[HSE06-D3(BJ)//r²SCAN+rVV10 with a CCSD(T) cluster correction] amorphous SiO₂ surface bearing 4.1 OH per square nanometer, etch step (*O)3SiF + H2S(g) → (*O)2SiF(SH) + *OH (H2S breaking the Si-O back bond), 1.45 nm² slab cell, reaction at the Si with starting bonds of 1.58 Å to F and 1.60, 1.61 and 1.63 Å to O, of which the 1.63 Å one is cleaved (remark: not checked against measurements; one patch of a glass that a learned potential made; one site of one small amorphous model; the reference surface relaxed to a lower form; the surface is metastable, as it has a lower form): pre-reaction adsorption energy (negative = favorable) = -0.45 eV, energy change on forming the product from the separated reactants = -0.28 eV
[r2SCAN] Al substituting for Sc at the Σ5 (310)[001] symmetric tilt grain boundary in L12 Al3Sc, most stable site, one antisite atom per 1.06 nm²: d_min(Al-Al) from the antisite atom = 2.85 angstrom, shortest Al-Sc bond length at the antisite atom = 3.16 angstrom, Al antisite Bader charge = 0.17 e, site volume of the Al antisite atom by Voronoi analysis = 20.5 Å3
[harmonic transition-state theory on optB88-vdW//rev-vdW-DF2] MoO₂Cl₂* dissociation to MoO₂Cl* + Cl* on B/Mo(110) with 23.2 B atoms/nm², slab area 1.12 × 10⁻¹⁴ cm² per cell (remark: the same calculation in rev-vdW-DF2 missed its lab check on clean surfaces' barriers; may be too fast, as any rise to the separated fragments isn't counted): log10 of the forward rate coefficient in s⁻¹ at 200 °C = 6.9, log10 of the forward rate coefficient in s⁻¹ at 300 °C = 7.8, log10 of the forward rate coefficient in s⁻¹ at 400 °C = 8.5, log10 of the fraction of gas-phase collisions with the surface that lead to reaction at 300 °C = 0.0
[r2SCAN] GeNb₃S₆ [No. 193]: a-axis lattice constant = 5.810 angstrom, cell parameter along the c axis = 13.559 angstrom; vs observed: a = 5.767, c = 13.518 Å (diffraction)
[rev-vdW-DF2] CH₃O on the (0001) surface of ruthenium precovered with 11.8 oxygen atoms per nm², slab area 1.02 × 10⁻¹⁴ cm² per cell: q_ads (Bader) = -0.35 e, work function shift upon adsorption = -0.81 eV, highest unscaled harmonic adsorbate frequency ω_max = 3031 cm⁻¹
[r²SCAN+rVV10] Ge(100)-(2×1), with one F on each dimer atom, etch step (*Ge)2GeF2 + HF(g) → (*Ge)GeF3 + *GeH (HF breaking the Ge-Ge back bond; once the site has reacted with 1 F2), 1.28 nm² cell (remark: its k-points omit Γ, so the gap may be too wide): pre-reaction highest occupied energy level of the slab with respect to vacuum = -7.32 eV, slab LUMO energy vs. vacuum before the reaction step = -5.97 eV
[HISS] m-HfO₂, Hf self-interstitial (Hfᵢ), total spin moment of 0 μB in the +2 charge state and 1 μB in the +1 charge state (remark: a lower electronic state was found; the host also self-traps holes; such values missed their lab check): full width at half maximum of the emission band at 0 K for hole capture at charge +1 = 0.46 eV
[HSE06] YPd₂Ge [No. 62], DFT structure at the r2SCAN level, a axis longest and c shortest: Sharvin conductance per unit area through the (111) plane = 0.207 ×10¹⁵ S/m²